Calculated properties

Within DFT (r2SCAN), a Cu<sub>i</sub> center in Nb<sub>2</sub>Mo<sub>2</sub>O<sub>11</sub> [P-1] is found to have a volume that one added Cu atom takes up of 5.0 Å³ and a change of the cell's net moment with one Cu atom added of 0.95 μB.
CoAs2O4 [P42/mbc] was studied in r2SCAN+U, where its largest atomic moment equals 2.59 μB, its magnetisation equals 0.00 T and its lead of parallel spins over the best other order equals -6 meV per magnetic atom.
The (10-10) surface of NiAs-type IrSn [P63/mmc] was studied in DFT (r2SCAN), where its work function equals 4.50 eV.
Cs12O3Te2 [Pm] was studied in DFT (r2SCAN), where its formation energy equals -1.04 eV/atom.
Within DFT (r2SCAN), CaGaAlSi [P-3m1] is found to have a net magnetic moment of 0.00 μB/atom.
Within an estimate of Ce³⁺'s light (PBEsol ΔSCF and a learned potential's force constants), CaHf<sub>7</sub>O<sub>15</sub> [P1] is found to have an estimated Stokes shift of Ce³⁺ of 0.41 eV and an estimated width of each of Ce³⁺'s two emission bands at 300 K of 265 meV.
Within hybrid DFT (HSE06), SrMo<sub>2</sub>O<sub>4</sub>(AsO<sub>4</sub>)<sub>2</sub> [P2<sub>1</sub>/c] is found to have a computed least direct gap of 4.43 eV and a computed band gap with spin-orbit coupling of 4.33 eV.
Within r2SCANh, Sr5Cu12SnSi6Se24 [C2] is found to have a density of 5.00 g/cm³ and an energy above competing phases of 42 meV/atom.
Within r2SCAN+rVV10, the SrMg<sub>2</sub>N<sub>2</sub> (0001) surface [P-3m1] is found to have a surface energy of 1.19 J/m2.
CsBeNbSe<sub>4</sub> [I-4] was studied in DFT (r2SCAN), where its volume equals 31.4 Å³/atom.
Within HSE06, as a correction to r2SCAN+rVV10, the ScAl<sub>7</sub>P<sub>8</sub> (10-10) surface [P3m1] (against: water) (remark: about 0.5 eV less on a face of like energy) is found to have an ionisation energy by HSE06 of 6.37 eV and an electron affinity by HSE06 of 3.81 eV.
A neutral V<sub>Te</sub> center in Sr<sub>5</sub>Bi<sub>2</sub>Te<sub>2</sub> [R3] (μ_Te at the Te-rich limit) was studied in r2SCAN+rVV10, where its formation energy equals 4.59 eV.